Calculated properties

We ran DFT-PBEsol on InAl3Ga2N6 in No. 8 and found that its atomic volume is 11.5 Å^3/atom. We ran MS1 on YbPdAu4 in F-43m and found that its atomic volume is 18.4 Å^3/atom. When Hf4SeS in No. 38 is calculated with SG4, the atomic volume is 19.5 Å^3/atom. We ran DFT (LDA) on ScAl2F9 in No. 164 and found that its atomic volume is 12.7 Å^3/atom. When CuGaSeTe in No. 24 is calculated with DFT-HSE06, the atomic volume is 24.9 Å^3/atom. We ran DFT-HSE06 on SiGeC2 in No. 40 and found that its atomic volume is 14.1 Å^3/atom. When CdHg2Mg2Te5 in No. 160 is calculated with PET-OMAD-S (machine-learned potential), the atomic volume is 34.0 Å^3/atom. When Be3ZnS2Se2 in No. 160 (-1.5% (0001) biaxial strain) is calculated with DFT-PBEsol, the atomic volume is 16.4 Å^3/atom. We ran TM on TiV2CN2 in No. 107 and found that its atomic volume is 9.1 Å^3/atom. We ran DFT-r2SCAN on wurtz-stannite Ag2CdSiS4 (-0.8% (010) biaxial strain) and found that its atomic volume is 22.1 Å^3/atom. When ZrSnSSe3 in Cm is calculated with r2SCAN+D3(BJ), the atomic volume is 25.2 Å^3/atom. We ran DFT-r2SCAN on LaZn2Ga3 in No. 191 and found that its atomic volume is 18.9 Å^3/atom. We ran MACE-MPA-0 (machine-learned potential) on CsVCl6 in No. 216 and found that its atomic volume is 39.6 Å^3/atom. We ran r2SCAN+D3(BJ)-ATM on CuNbO3 in C2/m and found that its atomic volume is 13.4 Å^3/atom. In experiments on CuNbO3 (C2/m), the volume is 13.54 Å³/atom (diffraction). When HgSb2Se2Cl2 in No. 12 is calculated with DFT-r2SCAN, the atomic volume is 29.5 Å^3/atom. We ran DFT (LDA) on CdAgCl3 in P-31m and found that its atomic volume is 22.5 Å^3/atom.